DFT results

| compound | space group | functional | remark | V/N [Å³/atom] | observed |
|---|---|---|---|---|---|
| monoclinic CsRbH$_4$P$_2$O$_8$ | Pm | PBE | - | 14.9 | - |
| hexagonal Ti$_4$SiPd | P$\bar{6}$m2 | PW91 | - | 15.9 | - |
| tetragonal FeCoMnNi | P4mm | MEAM (force field) | - | 11.5 | - |
| ilmenite NaSbO$_3$ | R$\bar{3}$ | r²SCAN | - | 12.9 | volume 12.92 Å³/atom (diffraction) |
| hexagonal SnGe | P6$_3$/mmc | PBEsol | - | 23.4 | - |
| orthorhombic TiGeO$_4$ | Cmmm | SevenNet-0+D3(BJ) (machine-learned potential) | - | 10.1 | - |
| orthorhombic In$_5$As$_3$Sb$_2$ | Imm2 | MACE-MPA-0 (machine-learned potential) | - | 32.2 | - |
| triclinic PdPtSe$_2$S$_2$ | P$\bar{1}$ | PBE | doubtful: it relaxed to a cell whose proportions differ from the given one's by over 8% | 23.9 | - |
| rhombohedral Sb$_2$S$_3$ | R$\bar{3}$m | PBE+D3 | - | 24.4 | Sb2S3 (Pnma): volume 24.36 Å³/atom (diffraction) |
| trigonal GaAlAsSb | P3m1 | r²SCAN | - | 25.8 | - |
| hexagonal InS | P$\bar{6}$m2 | LDA | - | 25.0 | InS (Pnnm): volume 23.29 Å³/atom (diffraction) |
| HfWN2O2 | C2/m | MACE-MPA-0+D3(BJ) (machine-learned potential) | - | 14.2 | - |
| rhombohedral AlGaO$_3$ | R3c | MACE-MPA-0 (machine-learned potential) | - | 9.3 | - |
| cubic CaSO$_4$ | F$\bar{4}$3m | PBEsol+D3(BJ) | - | 25.2 | CaSO4 (Cmcm): volume 12.73 Å³/atom (diffraction) |
| tetragonal CaAl$_2$ | I4$_1$/amd | r2SCAN+D3(BJ) | - | 20.8 | CaAl2 (Fd-3m): volume 21.49 Å³/atom (diffraction) |
| B1 YN | - | r²SCAN | - | 14.7 | volume 14.65 Å³/atom (diffraction) |
| cubic NaAg$_3$Li$_4$S$_4$ | P$\bar{4}$3m | PBE | - | 18.5 | - |
| orthorhombic Pb$_5$S$_4$Se | Immm | PBE | - | 27.7 | - |
| orthorhombic PbSiGeC | I2$_1$2$_1$2$_1$ | PBEsol | - | 18.9 | - |
| rhombohedral Li$_5$TlIn | R3m | LDA | - | 16.9 | - |
| orthorhombic Li$_2$HOI | Pnma | PBEsol | - | 18.7 | volume 19.12 Å³/atom (diffraction) |
| trigonal ZrTe$_2$O$_8$ | P$\bar{3}$m1 | PET-OMAD-S+D3(BJ) (machine-learned potential) | - | 17.4 | - |
| hexagonal HfMoN$_2$ | P$\bar{6}$ | PBE | - | 11.6 | - |
| trigonal Pb$_3$Si$_2$GeC$_6$ | P31m | PBEsol | - | 14.2 | - |